Simulation summary

| Crystal | Symmetry | System | measured | Functional | Remark | Result |
|---|---|---|---|---|---|---|
| monoclinic Co2LiO4 | P2/m | - | - | r2SCAN+U+rVV10 | - | atomic volume 9 Å³ per atom |
| monoclinic Cu4Mn3O8 | P2/m | - | - | DFT (PBEsol) | - | maximum local magnetic moment 2.05 Bohr magnetons; saturation magnetization 0.48 T; abs((N_↑ − N_↓)/(N_↑ + N_↓)) at E_F 67 %; energy advantage of parallel spin alignment over the best alternative arrangement 5 meV per magnetic atom |
| zinc blende BrLi | - | - | BrLi (Fm-3m): cohesive energy = 149 kcal/mol, or 3.231 eV per atom; BrLi (rock salt, Fm-3m): density = 3.47 g/cm³ (295 K, X-ray density) | r2SCAN+rVV10 | - | density 2.95 g/cm3; cohesive energy of the solid 3.27 eV atom⁻¹ |
| hexagonal CoLaNi4 | P-6m2 | - | - | DFT (r2SCAN) | - | density 8.51 g/cm3; E_compound − E_competing phases 68 meV per atom; cohesive energy of the solid 4.68 eV atom⁻¹; DOS at the Fermi level 0.86 per eV per atom |
| orthorhombic K2NiO3 | Imma | - | - | r2SCAN+U | - | atomic volume 14 Å³ per atom |
| hexagonal NiScSi | P-62m | - | - | DFT (r2SCAN) | - | E_form -0.8 eV atom⁻¹ |
| tetragonal MnNi4O5 | I4/m | - | - | r2SCAN+U | - | density 6.47 g/cm3; E_compound − E_competing phases 12 meV per atom |
| Rb3InHfO5 | C2/m | - | - | DFT (r2SCAN) | - | calculated bandgap energy 3.0 eV |
| rhombohedral KPt2Se3 | R-3m | - | - | hybrid DFT (HSE06) | - | calculated bandgap energy 1.6 eV |
| Cs5I4Cl | R-3m | - | - | DFT (PBE) | - | magnetic moment per atom 0.0 Bohr magnetons per atom |
| Mn2Ni6H | Fm-3m | transition: Curie | - | PBE force theorem, Monte Carlo | - | Curie temperature T_C from force-theorem exchange parameters 915 K |
| trigonal As2Mn2Sr | P-3m1 | - | - | DFT (r2SCAN) | - | calculated minimum direct energy gap 1.36 eV |
| orthorhombic AuRb2Sn | Cmcm | - | - | DFT (r2SCAN) | - | E_form -0.3 eV atom⁻¹ |
| Sc2Al2CO4 | R3m | - | - | hybrid DFT (HSE06) | - | calculated minimum direct energy gap 3.23 eV |
| alpha-PbO2-type F2Mn | - | - | F2Mn (P42/mnm): Néel temperature = 67 K | r2SCAN+U fit to orders, Monte Carlo | - | T_N (fit to magnetic configurations) 58 K |
| layered perovskite MoO4Sr2 | I4/mmm | - | - | DFT (r2SCAN) | - | magnetic moment per atom 0.0 Bohr magnetons per atom |
| orthorhombic Na3NiO4 | Pmn21 | - | - | DFT (r2SCAN) | - | atomic volume 12 Å³ per atom |
| orthorhombic Fe2Na2O5 | Pbam | - | - | r2SCAN+U | - | magnetic moment per atom 0.0 Bohr magnetons per atom |
| monoclinic Br2CdCl2Cs2 | P21/m | - | - | r2SCAN+rVV10 | - | density 3.90 g/cm3; E_compound − E_competing phases 49 meV per atom; cohesive energy of the solid 3.01 eV atom⁻¹ |
| tetragonal F4FeMn | I41md | - | - | a study of an altermagnet's splitting in HSE06 (with r2SCAN+rVV10's k-mesh correction) | from a coarse k-mesh | HSE06 mean altermagnetic band splitting 0.022 eV |
| Cs2AgAuCl6 | I4/mmm | - | - | hybrid DFT (HSE06) | - | calculated minimum direct energy gap 1.84 eV; density 4.09 g/cm3; E_compound − E_competing phases -5 meV per atom |
| hexagonal BeNi4Sc | P6/mmm | - | - | DFT (r2SCAN) | - | magnetic moment per atom 0.0 Bohr magnetons per atom |
| orthorhombic BaFeH8 | Amm2 | - | - | DFT (r2SCAN) | - | E_form -0.2 eV atom⁻¹ |
| TiAsTe | Immm | - | - | DFT (PBE) | - | density 6.77 g/cm3; E_compound − E_competing phases -23 meV per atom; cohesive energy of the solid 4.25 eV atom⁻¹; DOS at the Fermi level 0.18 per eV per atom |